Calculated properties

InCu2Sb [P2_1/m, #11] was studied in HSE06 hybrid DFT, where its computed Eg equals 0.00 eV.
SiF4 [C2/c] was studied in DFT-LDA, where its CBM effective mass equals 1.25 mₑ.
Within HSE06 hybrid DFT, KLaSSe [R3m, #160] is found to have a computed Eg of 3.19 eV.
Within vdW-DF2, Mn2Fe3Pt3 [R-3m, #166] (remark: not the ground state; doubtful: it includes the strain energy of another functional's geometry) is found to have a formation enthalpy of 0.12 eV/atom.
carbon diselenide [Pbcn, #60] was studied in HSE12s (remark: doubtful), where its CBM effective mass equals 1.22 mₑ.
Within DFT (PBEsol), RbTl3I4 [Cmmm, #65] is found to have a mean atomic volume of 42.7 Å3/atom.
Ti4AuAsO2 [P-6m2, #187] was studied in PBEsol+DMFT, where its largest paramagnetic-state d-shell local moment at long times equals 0.148 Bohr magnetons, its maximum equal-time d-shell moment equals 1.599 Bohr magnetons and its mass enhancement m*/m equals 1.240.
Within HSE06 hybrid DFT, Sr2NiO2Cl2 [I4/mmm, #139] (AFM, alternating (110) planes) (remark: doubtful: the run may have ended in a false, metastable or unconverged electronic or spin state) is found to have a magnetic moment per atom of 0.00 μ_B/atom.
Rb3ClBr2 [P-3m1, #164] (at the lattice parameters of Cs3ClBr2) was studied in HSE06 hybrid DFT, where its incompressibility equals 5 GPa.
Within HSE06+D3(BJ), InGaS3 [Cmc2_1, #36] is found to have a computed lowest direct bandgap of 2.959 eV. In the lab, InGaS3 (P61) shows a band gap of 2.73 eV (imaging spectroscopic ellipsometry).
Within DFT-LDA, MnAu5Ag2 [I4/mmm, #139] is found to have a mean atomic volume of 16.0 Å3/atom.
TaNbRh6 [P4/mmm] was studied in r2SCAN meta-GGA, where its R(589 nm) equals 63.41 %, its extinction coefficient k at 589 nm equals 4.321 and its refractive index at 193 nm equals 0.901.
CdSnTe2 [P4/mmm, #123] (at the lattice parameters of PbSnTe2) was studied in r2SCAN meta-GGA, where its incompressibility equals 27 GPa.
CrRu2MgZn [Pmmn, #59] ((100) plane strained biaxially by +0.75%) was studied in HSEsol, where its density of states within about 0.4 eV of the Fermi energy equals 0.310 states/eV per atom, its strain energy equals 0.994 meV per atom and its average in-plane stress (σxx + σyy)/2 (tensile > 0) equals 1.445 GPa.
Within SevenNet-0 (machine-learned potential), Li2CdSiSe4 [I-42m] is found to have a formation enthalpy of -0.83 eV/atom.
Within HSE12s+SOC, Hf2Ge [I4/mcm, #140] is found to have a computed Eg of 0.00 eV. When it is measured, the band gap is 0 eV (metallic, no gap).
Within PET-MAD-S 1.6 (machine-learned potential), HfV2C2 [Immm, #71] is found to have a mean atomic volume of 12.1 Å3/atom.
SiS2 [I4/mcm] was studied in HSE06+D3(BJ), where its computed lowest direct bandgap equals 3.853 eV and its median ħω of optical transitions equals 8.448 eV.
Within PET-OMat-S (machine-learned potential), TiW4 [I4/m] is found to have an elastic stiffness c44 of 83.49 GPa, a VRH Poisson's ratio of 0.339, a longitudinal acoustic velocity (polycrystalline average) of 4.778 km s⁻¹, an isotropic aggregate VS of 2.357 km s⁻¹ and a θD from elastic constants of 312.2 K.
Within HSE06+D3, Sn2PtS3Se3 [P3m1, #156] ((0001) plane strained biaxially by -1.6%) is found to have a computed lowest direct bandgap of 1.941 eV, a strain energy of 6.439 meV per atom and an average in-plane stress (σxx + σyy)/2 (tensile > 0) of -2.797 GPa.
Ca2W2N5 [C2/m] was studied in r2SCAN meta-GGA, where its lattice parameter a equals 12.36 Å, its cell parameter along the b axis equals 3.700 Å, its unit-cell edge length c equals 5.855 Å, its crystallographic density Dx equals 6.524 g/cm3, its mean nearest-neighbour distance equals 1.974 Å and its conventional unit-cell parameter β equals 99.97 °.
silica [P2_1, #4] was studied in DD-RSH-CAM, where its computed Eg equals 10.78 eV. Measurements on SiO2 (quartz, P3121) find a band gap of 9.0 eV (approximate).
Within HSE06+D3(BJ), YCu2Sc2Te2O4 [I4/mmm] is found to have a computed Eg of 0.00 eV.
AlNi2Cu5 [C2/m, #12] was studied in SCAN, where its density of states within about 0.2 eV of the Fermi energy equals 0.387 states/eV per atom.